First-principles data

ZrSnO4 [P2/c] | r²SCAN | density: 6.20 g/cm³ | E_hull (compound itself excluded from the hull): 40 meV per atom | crystal binding energy relative to isolated atoms: 6.12 eV per atom
Rb2AgVS4 [Fddd] | r²SCAN | volume per atom: 28.6 Å³/atom [experimental value: volume = 28.16 Å³/atom (diffraction)]
yttrium ruthenate [Fd-3m] | r²SCAN (remark: the magnetic order is undecided) | largest site-resolved magnetic moment: 1.18 μ_B | volume magnetization μ_0M: 0.00 T [experimental value: ordered moment = 1.36 μB (cubic pyrochlore, for Ru, neutron powder diffraction)]
YBO3 [Cmcm] | HSE | BTE-calculated κ_latt in the direction of easiest heat flow at 300 K (DFT-HSE06): 9.23 W/(m·K)